DFT results

As measured, TiO2 (rutile, P42/mnm) has a mean surface energy of 2.2 J/m² (surface enthalpy). At the SevenNet-0 (machine-learned potential) level, the (001) surface of baddeleyite-type TiO2 [P21/c] (7.5 Å film) shows a specific surface energy of 0.55 J/m^2.
In the lab, unstrained ZnSe (wurtzite, P63mc) shows a band gap of 2.8 eV. At the HSE06 level, hexagonal ZnSe (with +2% equibiaxial strain applied parallel to (0001)) shows a calculated widest DOS gap near the Fermi level EF of 2.505 eV and a calculated energy gap between occupied and unoccupied states of 2.505 eV.
At the rev-vdW-DF2 level, a Sb_Se center (site 2 of 3) in SnPt2Se6 [P-3m1] (x_Sb = 16.7%) shows an electronic DOS in a window of about ±0.4 eV centered on the Fermi energy of 0.372 states/eV per atom.
When HgS (F-43m) is measured, the optical gap is 0.54 eV (film, absorption edge from transmission and reflection). At the HSE06 level, beta-HgS(110) (4.2 Å thick film) shows a calculated minimum direct band gap of 2.075 eV.
At the PW91 level, a film, in (10-10) orientation, of CuNiTe2 (approximately 7 Å thick, with S on the outermost Te sites) shows an electronic DOS in a window of about ±0.2 eV centered on the Fermi energy of 0.747 states/eV per atom.
At the PBE level, the (11-20) surface of Ta2CAl [R-3m] (4.6 Å film) (remark: doubtful: it includes the strain energy of another functional's geometry) shows a specific surface energy of 2.61 J/m^2.
At the WC level, HfNi2Si2(100) [I4/mmm] (3.7 Å thick film) shows an electronic DOS in a window of about ±0.2 eV centered on the Fermi energy of 0.612 states/eV per atom.
According to r2SCAN, the (001) surface of Ni2GeSi [P21/m] (17.0 Å film) has an average nearest-neighbor distance of 2.289 Å, a distance between the top and bottom atomic planes of the slab of 16.09 Å and a shortest interatomic distance of 2.242 Å.
When the (110) surface of GaAs (F-43m) is measured, the ionisation energy is 5.5 eV (zinc blende, single crystal, (110) face, cleaved in UHV). According to HSE06@PBE, the (110) surface of zinc-blende GaAs [F-43m] (6.1 Å film) has an ionisation energy of 5.37 eV.
According to PBEsol, a neutral P_C center in Ti3Mo3C2P4 [P-3m1] (supercell size: 48 atoms) has an electronic DOS in a window of about ±0.4 eV centered on the Fermi energy of 0.426 states/eV per atom.
According to MS2, a neutral B_Al center in AlBN2 [Cm] (relative to the pure elements, supercell of 32 atoms) (remark: doubtful: it includes the strain energy of another functional's geometry) has a ΔEf of 1.45 eV.
At the PBE level, matlockite-type BaFI(100) (11.5 Å thick film) shows an E_vac − E_CBM of 0.89 eV.
At the EAM (force field) level, Ag2CuAl [I-4m2] shows a compression modulus of 123 GPa.
According to r2SCAN+rVV10, an ultrathin sheet of MoTe4Br [P-1] (2-layer slab) has a cleaving energy of 0.32 J/m^2.
At the PBE level, Sb substituting for Te (next to 3 Cd and 1 Zn) in CdZnSeTe [P3m1] (12.5% Sb) shows a unit-cell parameter a of 4.337 Å, a lattice constant c of 14.54 Å, an average distance from the dopant site to its 4 nearest neighbors of 2.737 Å and a per-atom volume change ΔV/V0 of -0.377 %.
At the r2SCAN level, ScGaO3 [R3c] shows a calculated band-gap energy of 4.67 eV.
At the rev-vdW-DF2 level, a Zr_La center in LaPd2Ge2 [I4/mmm] (1 of 5 replaced) shows a substitution energy of 1.77 eV.
According to HSEsol, a Ga_Sn center (site 1 of 5) in SnC [P3m1] (1 of 15 replaced) (remark: doubtful) has a M_tot per cell of 0.000 μ_B and a max. atomic spin moment ms of 0.000 μ_B.
At the r2SCAN level, a neutral Si vacancy in CeCo2Si2 [I4/mmm] (25-atom cell) (remark: doubtful: the average over energy may be far from the value at the Fermi level itself, and can even change the other way) shows an electronic DOS in a window of about ±0.4 eV centered on the Fermi energy of 1.139 states/eV per atom.
At the optB88-vdW level, an ultrathin sheet of W3S4Se2 [Cm] (2-layer slab) shows a mh* (harmonic average over directions) of 1.067 m_e.
At the MACE-MPA-0 (machine-learned potential) level, Zn at the B position (next to 3 N) in B₄N₃As [Pmm2] (1 in 16) shows a substitution energy of 1.85 eV.
According to LDA, Pd substituting for Ni in Heusler MnNi2Sb [Fm-3m] (1 in 16) (remark: doubtful: it includes the strain energy of another functional's geometry) has a substitution energy of -0.06 eV.
At the PBEsol level, a neutral Sb vacancy in rhombohedral Sb [R-3m] (32-atom cell) shows an average outward movement of the atoms coordinating the defect site of -0.054 Å and a maximum host-atom displacement of 0.197 Å.
According to SevenNet-0 (machine-learned potential), Al6P3As2Sb [C2] has a G_VRH of 33.79 GPa, an aggregate Young's modulus Y (VRH) of 88.68 GPa, a ν (Hill average) of 0.312, an empirically predicted hardness HV of 5.103 GPa, a polycrystalline longitudinal sound velocity of 6.230 km s⁻¹ and an aggregate shear-wave velocity VS of 3.256 km s⁻¹.